Calculations on AlAsO4 [R32] with r²SCAN+rVV10, averaged at 300 K yield a mean hole mass of 23.79 mₑ.
Calculations on the (110) chalcopyrite InCuTe2 surface (against: TiO2) with HSE06, with the vacuum from r²SCAN+rVV10 yield an ionisation energy by HSE06 of 5.14 eV and an electron affinity by HSE06 of 4.12 eV.
With DFT-PBEsol, we obtain for HfN on nitride planes Al·Al·Al·Al·Al·In·Al on GaN at +0% strain, In in channel plane 5 (remark: planes in order from the GaN) a sheet density of 11.5 10¹²/cm², a least buckling of a nitride plane of 0.56 Å, a depth of the electron gas of 9.84 Å and a subband splitting of 0.724 eV.
Calculations on the (111) L12 Ir3Nb surface with DFT-r2SCAN yield a surface energy of 2.81 J/m².
With DFT-PBE, we obtain for C15 LaRu2 [Fd-3m] a net moment of 0.00 μB per atom.
Calculations on Al2Rb2As2O7 [R-3m] with DFT-r2SCAN yield a net moment of 0.00 μB per atom.
Calculations on Ca3AsCl3 [Pm-3m] with r²SCAN+rVV10 yield a net moment of 0.00 μB per atom.
With PBEsol, we obtain for HfO2: polar orthorhombic HfO2 with 1 N, 1 Ti and 1 H added, and 1 Hf and 2 O removed, in charge state +2, structure 1db7a5 an energy from the start of 0.10 eV.
With a hybrid's calculation of manganese's light (HSE06 ΔSCF on r²SCAN+U's structure, scaled to measurement), we obtain for MgLi2GeO4 [Pc] an energy of Mn²⁺'s emission of 2.27 eV.
With DFT-r2SCAN, we obtain for W10ZnC10 [P3m1] a net moment of 0.00 μB per atom.
Calculations on the (111) Ru3TaC surface [Pm-3m] with DFT-r2SCAN yield a surface energy of 2.07 J/m².
With DFT-r2SCAN, we obtain for PaGeTe [P4/nmm] an energy of formation of -0.77 eV per atom.